First-principles data

Calculations on Ag5HCl4 (I4/mmm) (on the lattice of Na5HCl4) with GW (G₀W₀@r²SCAN) yield a calculated smallest direct gap of 2.275 eV.

Calculations on Ni10Mg2As3P (C2) ((010) in-plane biaxial strain of +3%) with HSE06 yield a density of states within about 0.4 eV of the Fermi level of 0.399 states/eV per atom, an energy relative to the unstrained cell of 12.57 meV/atom and a mean in-plane stress, positive in tension of 4.992 GPa.

Calculations on VZrSnS6 (P3m1) with rev-vdW-DF2 yield a density of 4.008 g/cm³, a mean distance to the nearest neighbour of 2.512 Å, a lattice constant a of 3.554 Å, a lattice constant c of 17.17 Å and a mean distance from the Sn site to its 6 nearest neighbours of 2.558 Å.

With PBEsol, we obtain for LiKTeBr4Cl2 (C2) a volume of 31.6 Å³/atom.

With HSE06, we obtain for ScInGe2O7 (C2) (lattice parameters set to YScGe2O7 values) a calculated band gap of 4.49 eV.

With PBEsol, we obtain for SnCl2F (I4/mmm) an electron effective mass of 0.28 m_e.

Calculations on In5P3As2 (C2) with B1WC yield a calculated band gap of 0.91 eV. Measurements on In5P3As2 (alloy, F-43m) find a band gap of 0.93 eV (film, 4 K, photoluminescence).

With RPA@r²SCAN, we obtain for CdSe (cadmium selenide) (P6_3/mmc) (starting from the C2/m structure) a formation energy of -0.63 eV/atom. In experiments on CdSe (hexagonal, P63mc), the formation enthalpy is -136 kJ/mol.

With HSE06, we obtain for Al6Pb4O12Te (I-43m) a calculated band gap of 3.20 eV.

With PBEsol, we obtain for ScHf3Sb2 (P-4m2) a volume of 21.3 Å³/atom.

With PBEsol, we obtain for Bi2ScSeS3Cl (Cm) (+1.5% biaxial strain in (001), no Poisson relaxation) (remark: doubtful: it relaxed to a cell whose proportions differ from the given one's by over 8%) an energy relative to the unstrained cell of 3.575 meV/atom and a mean in-plane stress, positive in tension of 1.857 GPa.

Calculations on SnTi7 (I4/mmm) with HISS yield a calculated band gap of 0.00 eV.

With TM, we obtain for FeSc2Mg (P4/mmm) a density of states within about 0.2 eV of the Fermi level of 0.393 states/eV per atom.

Calculations on C18H10Cl2O2S2 (P-1) (P = 4.5 GPa) with PET-OMAD-S+D3(BJ) (machine-learned potential) yield a volume of 8.8 Å³/atom. In the lab, C18H10Cl2O2S2 (P-1) at ambient pressure shows a volume of 11.20 Å³/atom (130 K, diffraction).

Calculations on Ca2ScBiO6 (Fm-3m) with HSE06 yield a volume of 13.5 Å³/atom.

Calculations on Si2GeSn (Pmm2) ((001) in-plane biaxial strain of +4.5%) with PBEsol yield a volume of 25.1 Å³/atom.

With LDA, we obtain for HgPb2S2Te (Cm) (remark: doubtful: the gap is so narrow that the bands may be inverted) an electron effective mass of 0.25 m_e.

With HSE06, we obtain for RuCr2 (Fd-3m) (remark: doubtful: it includes the strain energy of another functional's geometry) a formation energy of 0.78 eV/atom.

Calculations on Ga (R-3m) (-2.25% biaxial strain in the (0001) plane, other dimensions held) with BEEF-vdW (remark: doubtful) yield an energy relative to the unstrained cell of 7.667 meV/atom.

With MACE-MPA-0 (machine-learned potential), we obtain for HgNaSe (C2/m) (remark: doubtful: it relaxed to a cell whose proportions differ from the given one's by over 8%) a bulk modulus of 8 GPa.

With PBEsol, we obtain for AuCuFe2O4 (P-6m2) (-2.4% biaxial strain in the (0001) plane) (remark: doubtful: it relaxed to a cell whose proportions differ from the given one's by over 8%) a volume of 10.1 Å³/atom.

Calculations on Ta2HgO6 (P4_2/mnm) with TM yield a volume of 12.9 Å³/atom.

Calculations on Sn2C3Si3 (Amm2) with WC yield a density of states within about 0.2 eV of the Fermi level of 0.348 states/eV per atom.

With HSE12s, we obtain for hexagonal zirconium monoxide (P = 10 GPa) a density of states within about 0.2 eV of the Fermi level of 0.018 states/eV per atom.

Calculations on Mo2Ta4ZrHfC6 (Pm) ((010) in-plane biaxial strain of +0.75%) with r²SCAN+SOC yield a density of states within about 0.4 eV of the Fermi level of 0.263 states/eV per atom.

With r2SCAN, we obtain for GaMg2 (P-62m) a formation energy of -0.15 eV/atom. When GaMg2 (P-62c) is measured, the formation enthalpy is -35.1 kJ/mol (referred to solid Mg and solid Ga).

With PBEsol, we obtain for TiCs3F6 (I4/mmm) a reflectance at 589 nm of 5.577 %, a refractive index at 589 nm of 1.617, an extinction coefficient at 589 nm of 0.029, a refractive index at 193 nm of 1.902 and an extinction coefficient at 193 nm of 0.202.

With HSE06, we obtain for Cu3CaO4 (Cmmm) (remark: doubtful) a calculated band gap of 2.60 eV.

Calculations on Tl2BaSe2O8 (R-3m) (+5.4% shear, axes [0001] and [11-20]) with r2SCAN (remark: doubtful) yield a hole mass (harmonic mean over directions) of 2.064 m_e.

Calculations on InCa3NSb2 (Immm) with MS1 yield a density of states within about 0.2 eV of the Fermi level of 0.109 states/eV per atom.

Calculations on La6GeSb2 (Amm2) with mBEEF yield a density of states within about 0.2 eV of the Fermi level of 1.049 states/eV per atom.

With PET-OMAD-S (machine-learned potential), we obtain for SnMg4Sr4Sb3 (Pm) a shear modulus (Hill average) of 19.04 GPa, a Young's modulus (Hill average) of 48.31 GPa, a Poisson's ratio (Hill average) of 0.269, a longitudinal speed of sound in a polycrystal of 3.668 km/s, a transverse speed of sound in a polycrystal of 2.062 km/s and an elastic Debye temperature of 222.9 K.